Calculated properties

Sr$_{2}$MgWO$_{6}$ (strontium magnesium tungstate) (space group I4/m)
functional: PBE
volume: 12.8 Å³ per atom

Cd$_{5}$S$_{2}$Se$_{2}$Te (space group I$\bar{4}$m2), at 0.5 GPa
functional: PET-MAD-S 1.6 (machine-learned potential)
volume: 28.3 Å³ per atom

Ti$_{3}$Ta$_{3}$C$_{4}$Si$_{2}$ (space group P3m1)
functional: PBEsol
volume: 12.2 Å³ per atom

willemite-II silicon nitride, at 15 GPa
functional: PBEsol
volume: 9.1 Å³ per atom
experimental value: Si3N4 (P63/m) at ambient pressure: volume = 10.39 Å³/atom (200 K, diffraction)

beta-Ge3N4 (space group P63/m)
functional: LDA
volume: 11.9 Å³ per atom

MnCoCuPb (space group F$\bar{4}$3m)
functional: MACE-MPA-0 (machine-learned potential)
volume: 15.2 Å³ per atom

Sr3CdF8 (space group Pm-3m)
functional: PBE
volume: 16.0 Å³ per atom

Fe$_{2}$Ni (space group C2/m), (001) in-plane biaxial strain of +1%
functional: PBEsol
volume: 10.9 Å³ per atom

D023 zirconium trialuminide (space group I4/mmm), (001) in-plane biaxial strain of -1%
functional: r2SCAN
volume: 17.0 Å³ per atom
experimental value: unstrained ZrAl3 (I4/mmm): volume = 17.26 Å³/atom (diffraction)

ordered GeS$_{0.4}$Se$_{0.6}$ (space group Immm), at 2 GPa
functional: PBEsol
volume: 19.9 Å³ per atom

TiW$_{2}$NbSi$_{4}$ (space group Pmm2), +1% [010] uniaxial strain
functional: PET-OMat-S (machine-learned potential)
volume: 15.2 Å³ per atom

ordered Cd$_{0.2}$Zn$_{0.8}$Se (space group I$\bar{4}$m2), +0.8% [110] uniaxial strain
functional: Stillinger-Weber (force field)
volume: 23.8 Å³ per atom

Tl$_{2}$MgZnH$_{6}$ (space group Fm$\bar{3}$m), (110) in-plane biaxial strain of +0.8%
functional: PBEsol
volume: 12.1 Å³ per atom

GaAlAsSb (space group R3m)
functional: PBEsol
volume: 25.7 Å³ per atom

ordered W$_{0.75}$Mo$_{0.25}$O$_{3}$ (space group P4)
functional: PET-OMAD-S (machine-learned potential)
volume: 13.6 Å³ per atom

Mg3ZnO4 (space group R-3m)
functional: AM05
volume: 9.6 Å³ per atom

In$_{4}$PAsSb$_{2}$ (space group R3m)
functional: LDA
volume: 29.9 Å³ per atom

NiW$_{2}$ (space group Fm$\bar{3}$m)
functional: MACE-MPA-0 (machine-learned potential)
volume: 15.8 Å³ per atom

CdAlS2Cl (space group P2/m), at 3 GPa
functional: r2SCAN
volume: 21.6 Å³ per atom

ordered In$_{0.5}$Ga$_{0.5}$N (space group P$\bar{4}$m2), (001) in-plane biaxial strain of -0.5%
functional: r2SCAN+D4
volume: 13.2 Å³ per atom

MnSiCO (space group Cm), (001) in-plane biaxial strain of +1.5%
functional: PBE
volume: 11.6 Å³ per atom

ReMoSe$_{4}$ (space group Pmma), at 2 GPa
functional: r2SCAN+rVV10
volume: 19.6 Å³ per atom

TaNb3O8 (space group Cmmm), +2% biaxial strain in the (001) plane
functional: SevenNet-l3i5 (machine-learned potential)
volume: 12.4 Å³ per atom

HfVN$_{2}$ (space group Ama2)
functional: PBE
volume: 10.3 Å³ per atom